DFT results

Q: What does DFT-HSE06 give for CoSnAl2 in Cmcm?
A: The calculated E_gap is 0.0 eV.

Q: What does PET-OMat-S (machine-learned potential) give for In4B3P6Sb in R3m, rhombohedral?
A: The elastic stiffness constant C44 is 33.16 GPa, the polycrystalline Poisson's ratio ν (Hill average) is 0.298, the empirical Vickers hardness estimate is 5.145 GPa, the polycrystalline P-wave velocity is 5.092 km s⁻¹, the shear sound speed (polycrystalline) is 2.733 km s⁻¹ and the Debye characteristic temperature from elastic data is 330.5 K.

Q: What does PBEsol+SOC give for Heusler NbCo2Al (under an applied pressure of 4 GPa) (remark: doubtful: the smearing may have much effect on the result)?
A: The magnetic moment is 0.5 μB/atom.
Measurements on NbCo2Al (Fm-3m) at ambient pressure find a saturation moment per atom of 0.3375 μB.

Task: estimate the DFT-PBEsol result for Gd3RuO7 in Cmcm.
Answer: magnetic moment 2.2 μB/atom